DFT results

c-hafnium oxide; PBE; crystallographic density D<sub>x</sub> 10.71 g cm⁻³; ⟨d<sub>NN</sub>⟩ 2.196 Å; length of lattice vector a 5.072 Å; closest interatomic contact involving hafnium 2.196 Å; vs lab value: density = 10.3 g/cm³ (fluorite, high-temperature phase), a = 5.115 Å (fluorite)
Sn2GeO3 (P-6m2); PBEsol; formation energy per atom -0.76 eV/atom
Hf<sub>4</sub>S<sub>7</sub>Se (P3m1, No. 156), -2.25% biaxial strain in the (0001) plane; PBE+D3(BJ); length of lattice vector a 7.075 Å; length of lattice vector c 5.872 Å; crystallographic density D<sub>x</sub> 6.637 g cm⁻³; ⟨d<sub>NN</sub>⟩ 2.530 Å; minimum distance from S to its nearest neighbors 2.518 Å; distance from sulfur to the furthest atom in its first coordination sphere 2.532 Å
wurtzite gallium nitride; PET-MAD-S 1.6+D3(BJ) (machine-learned potential); atomic volume 11.3 Å³ per atom; vs lab value: volume = 11.52 Å³/atom (diffraction)
CdZn<sub>3</sub>S<sub>4</sub> (P3m1, No. 156), +0.8% uniaxial strain along [0001]; Stillinger-Weber (force field); atomic volume 21.0 Å³ per atom
InAlAsSb (Pmm2, No. 25), +3.6% uniaxial strain along [001]; vdW-DF-cx; calculated E<sub>gap</sub> 0.00 eV
FeCoB<sub>2</sub> (Pmn2<sub>1</sub>, No. 31); PBEsol; length of lattice vector a 2.987 Å; b 5.242 Å; length of lattice vector c 3.932 Å; crystallographic density D<sub>x</sub> 7.357 g cm⁻³; ⟨d<sub>NN</sub>⟩ 1.954 Å
cubic perovskite SrNbO<sub>3</sub>; PBE; atomic volume 13.4 Å³ per atom; vs lab value: SrNbO3 (Pnma): volume = 13.07 Å³/atom (diffraction)
CuSbCl2I2 (P3m1), at 1 GPa; PBE+D3(BJ) (remark: doubtful); distance from copper to the furthest atom in its first coordination sphere 2.766 Å
tin disulfide (I-42d, No. 122); PBE (remark: doubtful; without LO-TO splitting); ω<sub>max</sub>(Γ) 338 cm-1; vs lab value: SnS2 (P-3m1): highest zone-centre phonon = 339 cm⁻¹ (single crystal, room-temperature far-infrared reflectivity)
CaZnSeTe (R3m, No. 160); vdW-DF-cx (remark: without LO-TO splitting); ω<sub>max</sub>(Γ) 237 cm-1
orthorhombic zinc germanium nitride, +3% biaxial strain in the (001) plane, other dimensions held; PBEsol; ⟨d<sub>NN</sub>⟩ 1.941 Å; minimum distance from Zn to its nearest neighbors 2.061 Å; distance from zinc to the furthest atom in its first coordination sphere 2.101 Å
Al<sub>2</sub>NCl (P3m1, No. 156), on the lattice of Ga2NCl; r2SCAN (remark: doubtful); average DOS within approximately ±0.4 eV of the Fermi level 0.095 states/eV per atom
indium bismuthide (P4/nmm, No. 129), -2.4% uniaxial strain along [001]; PBEsol+SOC; average Fermi velocity 4.796 10⁵ m/s
β-cobalt; PBE; second-order elastic constant C<sub>12</sub> 187.2 GPa; second-order elastic constant C<sub>44</sub> 145.3 GPa; maximum local spin moment 1.696 μ_B; Poisson's ratio (Voigt–Reuss–Hill average) 0.307; aggregate compressional wave velocity V<sub>P</sub> 6.319 km/s; isotropic aggregate V<sub>S</sub> 3.335 km/s; vs lab value: C12 = 160 GPa (298 K), C44 = 92 GPa (298 K), Poisson's ratio = 0.337 (β (fcc), 298 K); Co (P63/mmc): longitudinal speed of sound = 5.73 km/s (polycrystal), transverse speed of sound = 3.1 km/s (293 K); Co (cubic close-packed (fcc), nanocrystalline, Fm-3m): ordered moment = 1.8 μB (film, 21.6 nm, for Co, 300 K, SQUID magnetometry)
HgZn2Sn (F-43m), at 4 GPa; PBE+D3(BJ); average Fermi velocity 11.81 10⁵ m/s
Pd<sub>2</sub>GeSi (Pmc2<sub>1</sub>, No. 26), +0.75% shear strain between [001] and [010]; PBE; ⟨d<sub>NN</sub>⟩ 2.482 Å; minimum distance from Ge to its nearest neighbors 2.514 Å; distance from germanium to the furthest atom in its first coordination sphere 2.897 Å
NbMoS3Se (P3m1), at 2 GPa; PBE+D3(BJ); calculated E<sub>gap</sub> 0.00 eV
ScLuAl2O6 (Pmma); PBE; atomic volume 9.9 Å³ per atom
rock-salt SnSe (Fm-3m); LDA; atomic volume 25.7 Å³ per atom; vs lab value: volume = 27.27 Å³/atom (diffraction)
Mn<sub>6</sub>IrCoN<sub>2</sub> (Fm-3m, No. 225); PBE (remark: doubtful); maximum local spin moment 2.009 μ_B
spinel zinc thiochromite (Fd-3m, No. 227); HSEsol; maximum local spin moment 3.107 μ_B
BiLaO3 (R3c); PET-OMat-S (machine-learned potential); atomic volume 17.5 Å³ per atom
CoAgCu<sub>4</sub> (R-3m, No. 166); MACE-MPA-0 (machine-learned potential) (remark: doubtful: it relaxed to a cell whose proportions differ from the given one's by over 8%); atomic volume 15.6 Å³ per atom
AuAlCl2Br2 (Cm); PET-OMAD-S+D3(BJ) (machine-learned potential); atomic volume 24.1 Å³ per atom
Y<sub>2</sub>ScInN<sub>4</sub> (R3m, No. 160); PET-OMat-S+D3(BJ) (machine-learned potential); second-order elastic constant C<sub>44</sub> 92.35 GPa
VFe<sub>2</sub>Sn (Ama2, No. 40); MACE-MPA-0 (machine-learned potential); lowest q = 0 optical phonon frequency ν<sub>opt</sub> (minus sign if imaginary) 32.54 cm-1
NbTaAg2 (Imm2), at 3 GPa; SevenNet-l3i5 (machine-learned potential); atomic volume 17.9 Å³ per atom
CrSnTe<sub>3</sub> (R-3, No. 148); TASK; magnetic moment 0.60 μB per atom
HfRhGe (P-62m, No. 189); PBE; atomic volume 16.7 Å³ per atom
TiMoSi<sub>4</sub> (P2/c, No. 13); BLYP; atomic volume 14.8 Å³ per atom
silver bromide (Cmcm, No. 63); GLLB-SC; calculated minimum direct energy gap 2.049 eV; vs lab value: AgBr (phase not stated): smallest direct gap = 4.44 eV (4.2 K, exciton peak plus binding energy, optical absorption)